First-principles data

With PBEsol, we obtain for alpha-calcium a lattice constant a of 5.455 Å, a crystallographic density Dx of 1.639 g/cm^3, an avg. NN distance rNN of 3.858 Å, a shortest Ca nearest-neighbour distance of 3.858 Å and a maximum distance from Ca to its first-shell neighbors of 3.858 Å. In experiments on it, a = 5.588 Å (ccp, 298 K, average of several determinations) and the density is 1550 kg/m³ (α fcc, 298 K). With PBEsol, we obtain for CuInTe₂ (copper indium telluride) [I-42d] a lattice constant a of 6.182 Å, a c-axis lattice parameter of 12.39 Å, a crystallographic density Dx of 6.079 g/cm^3, an avg. NN distance rNN of 2.620 Å and a mean Cu–neighbor distance (4 nearest neighbors) of 2.555 Å. Experimentally, it has a = 6.2, c = 12.44 Å and a density of 6.1 g/cm³ (chalcopyrite). With PBEsol, we obtain for rocksalt hafnium carbide a lattice constant a of 4.607 Å, a crystallographic density Dx of 12.94 g/cm^3, an avg. NN distance rNN of 2.303 Å, a shortest C nearest-neighbour distance of 2.303 Å and a maximum distance from C to its first-shell neighbors of 2.303 Å. Experiment gives it a = 4.641 Å and a density of 12.6 g/cm³ (298 K). With PBEsol, we obtain for GaAlP2 [P3m1] (-1% biaxial strain in the (0001) plane) a lattice constant a of 3.808 Å, a c-axis lattice parameter of 6.363 Å, a crystallographic density Dx of 3.296 g/cm^3, an avg. NN distance rNN of 2.345 Å, a shortest Al nearest-neighbour distance of 2.344 Å and a maximum distance from Al to its first-shell neighbors of 2.373 Å. Calculations on β-cristobalite silica [I-42d] (external pressure of 4 GPa) with PBEsol yield a lattice constant a of 4.639 Å, a c-axis lattice parameter of 7.295 Å, a crystallographic density Dx of 2.542 g/cm^3, an avg. NN distance rNN of 1.620 Å, a shortest Si nearest-neighbour distance of 1.620 Å and a maximum distance from Si to its first-shell neighbors of 1.620 Å. In experiments on SiO2 (amorphous, silica glass) at ambient pressure, the density is 2.21 g/cm³. In experiments on SiO2 (β-cristobalite, I-42d) at ambient pressure, a = 5.07, c = 7.17 Å. With PBEsol, we obtain for Sn₂Li₅ [R-3m] a lattice constant a of 4.666 Å, a c-axis lattice parameter of 19.56 Å, a crystallographic density Dx of 3.676 g/cm^3 and an avg. NN distance rNN of 2.755 Å. Experiment gives it a = 4.74, c = 19.85 Å and a density of 3.5 g/cm³ (rhombohedral, directly measured density). With PBEsol, we obtain for Mo₂Zr Laves phase a lattice constant a of 7.537 Å, a crystallographic density Dx of 8.786 g/cm^3 and an avg. NN distance rNN of 2.818 Å. Measurements on it find a = 7.53 Å (MgCu2 type) and a density of 8605 kg/m³ (C15 Laves, polycrystal, theoretical density from lattice constant, XRD). Calculations on Zr2Ni [I4/mcm] with PBEsol yield a lattice constant a of 6.423 Å, a c-axis lattice parameter of 5.145 Å, a crystallographic density Dx of 7.546 g/cm^3, an avg. NN distance rNN of 2.675 Å, a shortest Ni nearest-neighbour distance of 2.572 Å and a maximum distance from Ni to its first-shell neighbors of 2.726 Å. Experimentally, it has a = 6.483, c = 5.267 Å (CuAl2 (C16) type, 298 K) and a density of 7.234 g/cm³ (single crystal, 293 K). With PBEsol, we obtain for AlBNP [P3m1] (uniaxially strained by -0.5% along [1-100]) a lattice constant a of 3.144 Å, a c-axis lattice parameter of 5.309 Å, a crystallographic density Dx of 3.015 g/cm^3, an avg. NN distance rNN of 1.764 Å, a shortest B nearest-neighbour distance of 1.593 Å and a maximum distance from B to its first-shell neighbors of 1.593 Å. With PBEsol, we obtain for ordered Sc₀.₅Ga₀.₅N [R-3m] ((0001)-plane biaxial strain: +1%) a lattice constant a of 3.136 Å, a c-axis lattice parameter of 14.68 Å, a crystallographic density Dx of 5.684 g/cm^3, an avg. NN distance rNN of 2.174 Å, a shortest N nearest-neighbour distance of 2.162 Å and a maximum distance from N to its first-shell neighbors of 2.209 Å. Calculations on MgAl2O4 spinel [Fd-3m] (at 1.5 GPa) with PBEsol yield a lattice constant a of 8.085 Å, a crystallographic density Dx of 3.576 g/cm^3, an avg. NN distance rNN of 1.922 Å, a shortest O nearest-neighbour distance of 1.919 Å, a maximum distance from O to its first-shell neighbors of 1.938 Å and a dilatation ΔV/V of -0.764 %. As measured, MgAl2O4 (Fd-3m) at ambient pressure has a density of 3.57 g/cm³. As measured, MgAl2O4 (spinel, Fd-3m) at ambient pressure has a = 8.086 Å. Calculations on hexagonal titanium diboride ((0001)-plane biaxial strain: -1.5%) with PBEsol yield a lattice constant a of 2.972 Å, a c-axis lattice parameter of 3.208 Å, a crystallographic density Dx of 4.702 g/cm^3, an avg. NN distance rNN of 1.927 Å, a shortest B nearest-neighbour distance of 1.716 Å and a maximum distance from B to its first-shell neighbors of 1.716 Å. Measurements on unstrained TiB2 (AlB2 type, P6/mmm) find a = 3.03, c = 3.23 Å and a density of 4.52 g/cm³ (X-ray density). With PBEsol, we obtain for Ti (titanium) [Fm-3m] a lattice constant a of 4.047 Å, a crystallographic density Dx of 4.795 g/cm^3, an avg. NN distance rNN of 2.862 Å and a mean Ti–neighbor distance (12 nearest neighbors) of 2.862 Å. Experiment gives Ti (P63/mmc) a density of 4.5 g/cm³ (298 K). Experiment gives Ti (fcc, Fm-3m) a = 4.116 Å (film, nanostructure, nanocrystalline, ECR plasma sputtered on NaCl, X-ray and electron diffraction). With PBEsol, we obtain for GaBPSb [P3m1] ((0001)-plane biaxial strain: +3%) a lattice constant a of 3.854 Å, a c-axis lattice parameter of 6.229 Å, a crystallographic density Dx of 4.834 g/cm^3, an avg. NN distance rNN of 2.178 Å, a shortest Ga nearest-neighbour distance of 2.375 Å and a maximum distance from Ga to its first-shell neighbors of 2.375 Å. With PBEsol, we obtain for ordered Sc₀.₅In₀.₅N [R-3m] ((10-10)-plane biaxial strain: -1.2%) a lattice constant a of 3.258 Å, a c-axis lattice parameter of 15.37 Å, a crystallographic density Dx of 6.688 g/cm^3, an avg. NN distance rNN of 2.240 Å, a shortest N nearest-neighbour distance of 2.220 Å and a maximum distance from N to its first-shell neighbors of 2.330 Å. With PBEsol, we obtain for bcc barium a lattice constant a of 4.882 Å, a crystallographic density Dx of 3.920 g/cm^3, an avg. NN distance rNN of 4.228 Å, a shortest Ba nearest-neighbour distance of 4.228 Å and a maximum distance from Ba to its first-shell neighbors of 4.228 Å. Experimentally, Ba (Im-3m) has a = 5.019 Å (bcc, 298 K) and a density of 3.594 g/cm³ (at STP). With PBEsol, we obtain for face-centered cubic silver (external pressure of 10 GPa) a lattice constant a of 3.962 Å, a crystallographic density Dx of 11.52 g/cm^3, an avg. NN distance rNN of 2.802 Å, a shortest Ag nearest-neighbour distance of 2.802 Å, a maximum distance from Ag to its first-shell neighbors of 2.802 Å and a dilatation ΔV/V of -6.655 %. As measured, Ag (cubic close-packed, Fm-3m) at ambient pressure has a density of 10.5 g/cm³. As measured, Ag (fcc, Fm-3m) at ambient pressure has a = 4.085 Å. With PBEsol, we obtain for rocksalt zirconium nitride a lattice constant a of 4.552 Å, a crystallographic density Dx of 7.409 g/cm^3, an avg. NN distance rNN of 2.276 Å and a mean Zr–neighbor distance (6 nearest neighbors) of 2.276 Å. When it is measured, a = 4.56 Å (NaCl type) and the density is 7.32 g/cm³ (fcc). With PBEsol, we obtain for BaSi (barium monosilicide) [Cmcm] a lattice constant a of 4.955 Å, a b of 11.91 Å, a c-axis lattice parameter of 4.083 Å, a crystallographic density Dx of 4.558 g/cm^3 and an avg. NN distance rNN of 2.912 Å. Experimentally, it has a = 5.028, b = 11.929, c = 4.131 Å (diffraction, on the paper's own axes) and a density of 4.433 g/cm³ (X-ray). With PBEsol, we obtain for theta-tantalum nitride [P-6m2] (uniaxially strained by +1.5% along [1-100]) a lattice constant a of 2.954 Å, a c-axis lattice parameter of 2.865 Å, a crystallographic density Dx of 15.10 g/cm^3, an avg. NN distance rNN of 2.216 Å, a shortest Ta nearest-neighbour distance of 2.216 Å and a maximum distance from Ta to its first-shell neighbors of 2.231 Å. Measurements on unstrained TaN (WC type, P-6m2) find a = 2.936, c = 2.886 Å. Measurements on unstrained TaN (ε, hexagonal, P-62m) find a density of 13800 kg/m³, or 13.8 g/cm³. With PBEsol, we obtain for SnPb₂S₃ [P-3m1] a lattice constant a of 4.136 Å, a c-axis lattice parameter of 10.13 Å, a crystallographic density Dx of 6.960 g/cm^3 and an avg. NN distance rNN of 2.913 Å. Calculations on CsAu [Pm-3m] (at 4.5 GPa) with PBEsol yield a lattice constant a of 3.906 Å, a crystallographic density Dx of 9.195 g/cm^3, an avg. NN distance rNN of 3.382 Å, a shortest Cs nearest-neighbour distance of 3.382 Å, a maximum distance from Cs to its first-shell neighbors of 3.382 Å and a dilatation ΔV/V of -16.64 %. Experiment gives CsAu (CsCl type, Pm-3m) at ambient pressure a density of 7.065 g/cm³. Experiment gives CsAu (Pm-3m) at ambient pressure a = 4.258 Å (single crystal, single-crystal structure refinement). Calculations on D022 VAl3 [I4/mmm] (+4.5% uniaxial strain along [110]) with r2SCAN yield a lattice constant a of 3.825 Å, a c-axis lattice parameter of 8.176 Å, a crystallographic density Dx of 3.665 g/cm^3, an avg. NN distance rNN of 2.642 Å, a shortest V nearest-neighbour distance of 2.642 Å and a maximum distance from V to its first-shell neighbors of 2.799 Å. In the lab, unstrained VAl3 (I4/mmm) shows a = 3.78, c = 8.321 Å (diffraction). Calculations on AlCuAgTi [P4mm] with PBEsol yield a lattice constant a of 2.838 Å, a c-axis lattice parameter of 7.316 Å, a crystallographic density Dx of 6.937 g/cm^3 and an avg. NN distance rNN of 2.633 Å. With PBEsol, we obtain for D022 tantalum trialuminide (external pressure of 3 GPa) a lattice constant a of 3.803 Å, a c-axis lattice parameter of 8.440 Å, a crystallographic density Dx of 7.124 g/cm^3, an avg. NN distance rNN of 2.689 Å, a shortest Al nearest-neighbour distance of 2.689 Å and a maximum distance from Al to its first-shell neighbors of 2.841 Å. In the lab, TaAl3 (I4/mmm) at ambient pressure shows a = 3.842, c = 8.553 Å (diffraction) and a density of 7.02 g/cm³ (given as specific gravity). Calculations on Pt₂Si (diplatinum silicide) [I4/mmm] with PBEsol yield a lattice constant a of 3.929 Å, a c-axis lattice parameter of 5.943 Å, a crystallographic density Dx of 15.14 g/cm^3, an avg. NN distance rNN of 2.463 Å, a shortest Si nearest-neighbour distance of 2.463 Å and a maximum distance from Si to its first-shell neighbors of 2.463 Å. Experiment gives it a = 3.933, c = 5.91 Å (α, ZrH2 type, at 34 at.% Si) and a density of 16.268 g/cm³ (X-ray). With PBEsol, we obtain for YPd2Si2 [I4/mmm] a lattice constant a of 4.095 Å, a c-axis lattice parameter of 9.921 Å, a crystallographic density Dx of 7.147 g/cm^3 and an avg. NN distance rNN of 2.525 Å. Experiment gives YPd2Si2 (I4/mmm) a = 4.128, c = 9.857 Å (powder, X-ray diffraction). With r2SCAN, we obtain for MoSiC₂ [R3m] a lattice constant a of 3.105 Å, a c-axis lattice parameter of 16.68 Å, a crystallographic density Dx of 5.295 g/cm^3 and an avg. NN distance rNN of 1.929 Å. Calculations on rocksaline MoMgN₂ ((0001)-plane biaxial strain: +1%) with PBEsol yield a lattice constant a of 2.928 Å, a c-axis lattice parameter of 10.47 Å, a crystallographic density Dx of 6.335 g/cm^3, an avg. NN distance rNN of 2.128 Å, a shortest Mo nearest-neighbour distance of 2.118 Å and a maximum distance from Mo to its first-shell neighbors of 2.118 Å. In the lab, unstrained MoMgN2 (P63/mmc) shows a = 2.924 Å (powder XRD). Calculations on Lu (lutetium) [P6₃/mmc] with PBEsol yield a lattice constant a of 3.443 Å, a c-axis lattice parameter of 5.348 Å, a crystallographic density Dx of 10.58 g/cm^3, an avg. NN distance rNN of 3.332 Å, a shortest Lu nearest-neighbour distance of 3.332 Å and a maximum distance from Lu to its first-shell neighbors of 3.443 Å. When Lu (P63/mmc) is measured, a = 3.505, c = 5.549 Å (α, hP2, 298 K) and the density is 9.84 g/cm³ (hexagonal, 298 K). With PBEsol, we obtain for C54-titanium disilicide (uniaxially strained by +0.75% along [010]) a lattice constant a of 4.755 Å, a b of 8.239 Å, a c-axis lattice parameter of 8.502 Å, a crystallographic density Dx of 4.149 g/cm^3, an avg. NN distance rNN of 2.524 Å and a shortest Si nearest-neighbour distance of 2.517 Å. In the lab, TiSi2 (Fddd) shows a = 4.8, b = 8.268, c = 8.552 Å (diffraction, on the paper's own axes). In the lab, unstrained TiSi2 (Fddd) shows a density of 4 g/cm³ (300 K). With PBEsol, we obtain for ordered Mg₀.₅Zn₀.₅Se [P3m1] a lattice constant a of 4.085 Å, a c-axis lattice parameter of 6.712 Å, a crystallographic density Dx of 4.238 g/cm^3 and an avg. NN distance rNN of 2.475 Å.